Calculated properties

Formula, Symmetry, Case, Method, Remark, Calculated band gap [eV], experiment
monoclinic In31AsTe32S16, Cm, -, HSEsol, -, 1.38, -
KTmHgS3, Cmcm, -, r²SCAN+rVV10, 4f levels left out, 2.32, -
orthorhombic K2AgTaS4, Fddd, -, G0W0 with spin-orbit coupling, -, 4.08, -
monoclinic Pr15SbI16O80, C2, -, DD-RSH-CAM, 4f levels left out, 3.90, -
orthorhombic WO2F2, Pmc21, -, HSE06, -, 3.80, -
rhombohedral YInS2, R-3m, -, DD-r²SCANH with spin-orbit coupling, -, 1.79, -
monoclinic Na2GeSe3, P21/c, start: r²SCAN, GW (G0W0@r²SCAN), -, 3.32, band gap = 2.6 eV (absorption edge in optical transmission)
half-Heusler TiFeSb, -, -, r2SCAN, -, 0.00, -
carlfriesite (CaTe3O8), -, -, DD-r²SCANH with spin-orbit coupling, -, 4.47, -
CdS2O6F2, P-3, -, r²SCAN+rVV10, -, 5.22, -
trigonal Ni7GeO16, P-3m1, -, r²SCAN+U+rVV10, -, 1.49, -
cubic Mg2GeO4, Fd-3m, -, r²SCAN+rVV10, -, 4.05, "Mg2GeO4 (spinel, Fd-3m): optical gap = 5.1 eV (film, spectroscopic ellipsometry)"